DFT results

compound & symmetry & system & measured & theory & remark & volume per atom [A^3/atom] \\
\hline
monoclinic Ca$_{2}$Ag$_{3}$Ga$_{3}$ & No. 6 & -1.5% biaxial strain in the (010) plane & - & PET-OMat-S (machine-learned potential) & - & 21.2 \\
monoclinic LiFeTiO$_{4}$ & No. 5 & - & - & SevenNet-0 (machine-learned potential) & - & 10.4 \\
tetragonal TaRu$_{2}$Al & No. 123 & - & - & SevenNet-l3i5 (machine-learned potential) & - & 15.2 \\
L10 CoNi & - & - & - & DFT (PBEsol) & - & 10.4 \\
RuRh3Co2 & C2/m & -1.2% biaxial strain in the (001) plane & - & DFT (PBEsol) & - & 12.3 \\
orthorhombic Na$_{2}$Au$_{2}$TeSe & No. 38 & - & - & PET-OMAD-S (machine-learned potential) & doubtful & 24.4 \\
trigonal GeSi$_{5}$ & No. 156 & +1.5% biaxial strain in the (0001) plane & - & optB88-vdW & - & 21.5 \\
Heusler MnPd$_{2}$Ge & No. 225 & - & - & DFT (PBEsol) & - & 14.4 \\
Ti2SiGe & Pmma & - & - & SCAN & - & 17.2 \\
rhombohedral ordered SnSe$_{0.5}$Te$_{0.5}$ & No. 166 & - & - & PET-OMAD-S (machine-learned potential) & - & 28.6 \\
orthorhombic InGaAsSb & No. 25 & +1.5% biaxial strain in the (001) plane & - & PBEsol+D3(BJ) & - & 27.8 \\
trigonal TaWCN & No. 156 & - & - & DFT-LDA & - & 10.4 \\
rhombohedral ordered Mg$_{0.625}$Zn$_{0.375}$S & No. 160 & - & - & PW91 & - & 17.8 \\
hexagonal close-packed iridium & - & +2% biaxial strain in the (0001) plane & unstrained Ir (Fm-3m): volume 14.15 Å³/atom (diffraction) & LAK & - & 15.1 \\
tetragonal NiNb$_{2}$Se$_{6}$ & No. 136 & - & - & PET-OMat-S (machine-learned potential) & - & 22.3 \\
PtNi3 & Pmmm & - & - & WC & - & 11.8 \\